DFT results

Compound & Symmetry & Case & experiment & Method & Remark & Result \\
\hline
CoGdSi & No. 129 & - & - & GGA-PBEsol & - & electronic DOS in a window of about ±0.2 eV centered on the Fermi energy 0.758 states/eV per atom; spin polarization near the Fermi level 35.40 %; largest atomic spin magnetic moment 7.012 μ_B \\
Na4ZnAsP & R3m & - & - & r²SCAN & - & volume 25.8 A^3/atom \\
In$_{3}$NbV$_{2}$ & No. 12 & - & - & r²SCAN & without LO-TO splitting & highest optical phonon frequency at Γ 236 1/cm \\
magnesium titanium trioxide (MgTiO$_{3}$) & No. 63 & on the lattice of MgSiO3 & unstrained MgTiO3 (R-3): highest zone-centre phonon = 714 cm⁻¹ (powder, 293 K, Raman spectroscopy) & HSE & without LO-TO splitting & highest optical phonon frequency at Γ 915 1/cm \\
La$_{2}$PTe & No. 166 & - & - & r²SCAN & - & theoretical E$_{g}$ 0.00 eV \\
Ag$_{3}$Sn$_{4}$ & No. 166 & - & - & LDA & - & electronic DOS in a window of about ±0.2 eV centered on the Fermi energy 0.450 states/eV per atom \\
HfInSn & Cmcm & - & - & GGA-PBEsol & - & electronic DOS in a window of about ±0.2 eV centered on the Fermi energy 0.481 states/eV per atom; Voigt–Reuss–Hill shear modulus 49.93 GPa; Young's modulus E in the Hill approximation 127.7 GPa; polycrystalline Poisson's ratio ν (Hill average) 0.278; speed of sound (longitudinal, polycrystalline) 3.935 km/s; transverse elastic wave velocity in the polycrystal 2.181 km/s \\
Au3Sn & P63/mmc & - & - & GGA-PBEsol & - & electronic DOS in a window of about ±0.2 eV centered on the Fermi energy 0.300 states/eV per atom \\